tetragonal BaCuSe2 (0 0 1) [P4/nmm], 9.4 Å slab / r2SCAN+SOC / theoretical energy gap 0.0 eV
Pb2Ti3O8 [C2/m], (110) surface, 16.0 Å film / r2SCAN / VBM depth below vacuum 5.4 eV
cubic Ti3Ga2N [P4132], neutral Ga-site vacancy (V_Ga), 24-atom host supercell / r2SCAN+SOC / density of states N(E) averaged over approximately E_F ± 0.4 eV 0.798 states/eV per atom
tetragonal V5Ru2Fe (1 0 0) [I4/mmm], 10.3 Å slab / HISS / theoretical energy gap 0.0 eV
tetragonal WMo2Cr [P4mm], Ta substituting for W (Ta_W), 1 out of 8 / WC (remark: doubtful: it includes the strain energy of another functional's geometry) / substitution energy E_sub -0.5 eV
tetragonal AgCr4MnSe8 [I-4m2], Cl substituting for Se (Cl_Se) (next to 3 Cr and 1 Mn), 1 out of 16 / TM / density of states N(E) averaged over approximately E_F ± 0.4 eV 0.208 states/eV per atom / DOS spin polarization near E_F 85.17 % / net spin magnetic moment per cell 33 μB / highest spin magnetic moment among all atomic sites 4.281 μB
monoclinic ZrSnPtSe3Te3 [Cm] / r2SCAN+D3(BJ) / density of states N(E) averaged over approximately E_F ± 0.4 eV 0.187 states/eV per atom / mixing energy relative to ZrPt2Se3Te3 and ZrSn2Se3Te3 in the P3m1 structure -2.285 meV atom⁻¹
rhombohedral Sc4Ir2Au [R-3m], Cd substituting for Au (Cd_Au), 1 out of 4 / MS-B86bl / density of states N(E) averaged over approximately E_F ± 0.4 eV 0.572 states/eV per atom
tetragonal Nb2Se [P4/nmm] / PBEsol+DMFT / largest paramagnetic-state d-shell local moment at long times 0.110 μB / maximum equal-time d-shell moment 1.728 μB / m*/m_band 1.109
orthorhombic Zr3Pd3Zn2Al [Amm2], neutral Pd interstitial (Pd_i), relative to the pure elements, supercell of 27 atoms / r2SCAN+SOC (remark: doubtful: it includes the strain energy of another functional's geometry) / E_f 1.1 eV
CrPt3 [I4/mmm] / r2SCAN / density of states N(E) averaged over approximately E_F ± 0.4 eV 0.959 states/eV per atom / highest spin magnetic moment among all atomic sites 3.087 μB; vs lab value: CrPt3 (Pm-3m): ordered moment 2.88 μB (for Cr, polarized neutron diffraction)
orthorhombic Sr2CaMoN4 [Pmn21], neutral Ca-site vacancy (V_Ca), relative to the pure elements, supercell of 32 atoms / PBEsol / E_f 5.8 eV
monoclinic HfGe3O8 [P2/m], neutral O-site vacancy (V_O) (site 2 of 4), 48-atom host supercell / B3PW91 / theoretical widest band gap in the vicinity of the Fermi level 2.270 eV / theoretical highest occupied to lowest unoccupied eigenvalue gap 2.270 eV
LaCu2P2 [P-3m1], (10-11) surface, 12.1 Å film / PET-OMAD-S (machine-learned potential) / surface formation energy 0.6 J m-2
orthorhombic PdNi2P (0 0 1) [Cmcm], 13.0 Å slab / SCAN+rVV10 / density of states N(E) averaged over approximately E_F ± 0.2 eV 0.532 states/eV per atom
monoclinic NbTe2 [C2/m], Mg substituting for Nb (site 2 of 2), 1 in 9 / HSE06 (remark: doubtful: it includes the strain energy of another functional's geometry) / substitution energy E_sub 1.3 eV
tetragonal VCr8 (1 0 0) [I4/mmm], 12.7 Å slab / PBEsol (remark: doubtful: a missing or small moment may come from starting with too little spin, or none) / density of states N(E) averaged over approximately E_F ± 0.2 eV 1.050 states/eV per atom
tetragonal CaNiGe (1 0 0) [P4/nmm], 8.3 Å slab / HSE06 / E_vac − E_F 3.3 eV
cubic Ti6Ru7Al16 [Fm-3m], neutral Al-site vacancy (V_Al) (13-fold site), 29-atom host supercell / LAK / density of states N(E) averaged over approximately E_F ± 0.4 eV 0.535 states/eV per atom
monoclinic In2Al2NP3 [Cm] / MACE-MPA-0 (machine-learned potential) / volume per atom 21 Å³ per atom
tetragonal Pd4As (1 0 1) [P-421c], 7.6 Å slab / PBEsol / E_vac − E_F 4.6 eV
hexagonal Cu3Sn2Bi [P63/mmc] / HSE06 (remark: doubtful: it includes the strain energy of another functional's geometry) / formation energy from the elements 0.0 eV per atom
rhombohedral Li4SrBi2 [R-3m], neutral Bi-site vacancy (V_Bi), relative to the pure elements, supercell of 49 atoms / r2SCAN (remark: doubtful) / E_f 3.7 eV
ZrTi2VSi8 [Amm2] / PBEsol / density of states N(E) averaged over approximately E_F ± 0.4 eV 0.402 states/eV per atom
orthorhombic yttrium orthoaluminate [Pnma] / PBEsol / volume per atom 10 Å³ per atom; vs lab value: YAlO3 (P63/mmc): volume 12.34 Å³/atom (diffraction)
Co4ZnGa3 [R-3m] / PBEsol+DMFT / largest paramagnetic-state d-shell local moment at long times 0.130 μB / maximum equal-time d-shell moment 1.362 μB / m*/m_band 1.462
tetragonal Hf2ZrIr9 [P4/mmm], Pd substituting for Ir (Pd_Ir) (site 3 of 4), x_Pd = 5.56% / r2SCAN / a 3.949 Å / lattice parameter c 11.84 Å / ⟨d_NN⟩ (dopant site, 12-fold coordination) 2.791 Å / relative change in volume per atom 0.116 %
Cd6S5Se [C222] / PET-OMAD-S (machine-learned potential) / bulk modulus B_0 59 GPa
tetragonal NbIr2Cu (1 0 0) [I4/mmm], 7.9 Å slab / vdW-DF3-opt1 / density of states N(E) averaged over approximately E_F ± 0.2 eV 0.892 states/eV per atom
cubic YPd3Se4 [Pm-3n], neutral interstitial O (O_i), 32-atom host supercell / AM05 / theoretical highest occupied to lowest unoccupied eigenvalue gap 0.000 eV
tetragonal tungsten trioxide [P-421m], Au substituting for W (Au_W), x_Au = 12.5% / r2SCAN / highest spin magnetic moment among all atomic sites 0.114 μB
tetragonal Fe5Co2Pt2Ni [P4mm] / MACE-MPA-0 (machine-learned potential) / formation energy from the elements -0.1 eV per atom